DFT results

Q: What does r2SCAN+D3(BJ) give for CBr2Se4 (Pna21)?
A: The me* is 0.52 m₀.

Q: What does HSE06 hybrid DFT give for the Ti-Ga-Al compound Ti3Ga3Al2 (Pmmm) (remark: without LO-TO splitting)?
A: The highest Γ-point phonon frequency is 333 cm-1.

Task: estimate the PET-OMat-S (machine-learned potential) result for V4CrTe4 (I4/m).
Answer: cell volume per atom 20.3 A^3/atom

Q: What does optB86b-vdW give for the manganese zinc boride MnZnB (Cmmm)?
A: The density of states within about 0.2 eV of the Fermi energy is 0.692 states/eV per atom, the spin polarization near the Fermi level is -7.02 % and the largest on-site spin moment is 0.398 μ_B.

Q: What does r2SCAN meta-GGA give for V3Al (Pm-3n) (+1.5% biaxial strain in the (001) plane)?
A: The density of states within about 0.2 eV of the Fermi energy is 1.516 states/eV per atom and the mean biaxial stress (tension positive) is 0.989 GPa.

Task: estimate the HSE06 hybrid DFT result for the Mg-Y-Ir compound MgYIr4 (F-43m).
Answer: cell volume per atom 17.0 A^3/atom

Q: What does DFT-LDA give for Sb2Se2S (R3m)?
A: The E_form is -0.27 eV per atom.

Q: What does GW (G0W0 from r2SCAN) give for ordered Ba0.5Ca0.5TiO3 (Pmm2)?
A: The computed band-gap energy is 3.99 eV.

Task: estimate the DFT-LDA result for Ca3Cu2O4Cl2 (I4/mmm) (+2% biaxial strain in the (100) plane, other dimensions held).
Answer: computed band-gap energy 0.00 eV
Experimentally, unstrained Ca3Cu2O4Cl2 (I4/mmm) has a band gap of 1.4 eV (single crystal, 77 K, scanning tunnelling spectroscopy).

Task: estimate the CAM-B3LYP result for rhombohedral LaAlO3 (R-3c).
Answer: computed smallest valence-to-conduction band gap at the same k-point 8.862 eV
When it is measured, the band gap is 5.6 eV (perovskite).

Q: What does SCAN+rVV10 give for ordered Ti0.75Zr0.25O2 (P-42m)?
A: The cell volume per atom is 10.1 A^3/atom.

Task: estimate the BEEF-vdW result for Mn2Ga2AlIn (Cm) (remark: doubtful: it includes the strain energy of another functional's geometry).
Answer: E_form -0.02 eV per atom

Q: What does GGA-PBEsol give for the U-Cd compound UCd (P4/mmm)?
A: The net magnetic moment μ is 0.78 μB/atom.

Q: What does HSE06 hybrid DFT give for Be2Zn3Se3Te2 (Cm)?
A: The computed smallest valence-to-conduction band gap at the same k-point is 2.651 eV.

Q: What does PET-OMat-S (machine-learned potential) give for hcp Co (P63/mmc)?
A: The cell volume per atom is 10.8 A^3/atom.
Experimentally, it has a volume of 11.08 Å³/atom (diffraction).

Q: What does PET-OMat-S (machine-learned potential) give for ordered V2In0.5Al0.5C (P-6m2) (at 6 GPa)?
A: The cell volume per atom is 12.3 A^3/atom.

Task: estimate the SevenNet-l3i5 (machine-learned potential) result for Sc2SbS (R-3m) (remark: without LO-TO splitting).
Answer: highest Γ-point phonon frequency 315 cm-1

Q: What does DFT-LDA give for the uranium cobalt germanide UCo2Ge2 (I4/mmm) (+2.4% biaxial strain in the (001) plane, other dimensions held) (remark: doubtful: the run may have ended in a false, metastable or unconverged electronic or spin state)?
A: The net magnetic moment μ is 0.23 μB/atom.

Q: What does r2SCAN+rVV10 give for brownmillerite Sr2Fe2O5 (Pbcm) (+1.6% uniaxial strain along [010])?
A: The net magnetic moment μ is 1.08 μB/atom.

Q: What does PET-OMat-S (machine-learned potential) give for the Hf-V-Rh compound Hf3VRh4 (I4/mmm)?
A: The E_form is -0.66 eV per atom.

Task: estimate the AM05 result for Ti2CrAg (P4/mmm) (on the lattice of Zr2CrAg) (remark: doubtful).
Answer: ⟨vF⟩ 2.512 10⁵ m/s

Task: estimate the HSE06 hybrid DFT result for InWN3 (Pmc21) (+3% biaxial strain in the (001) plane, other dimensions held).
Answer: strong-absorption edge at α = 10 × 10⁴ cm⁻¹ 2.411 eV, optical reflectance for 589 nm light 35.64 %, RI at 589 nm 3.949, imaginary refractive index (589 nm) 0.231, RI at 193 nm 2.112 and imaginary refractive index (193 nm) 1.924

Task: estimate the HSE06 hybrid DFT result for the cesium sodium palladium selenide CsNaPdSe2 (Imm2).
Answer: computed band-gap energy 1.64 eV

Q: What does EAM (force field) give for the Co-Pt compound Co2Pt (P-3m1)?
A: The cell volume per atom is 12.4 A^3/atom.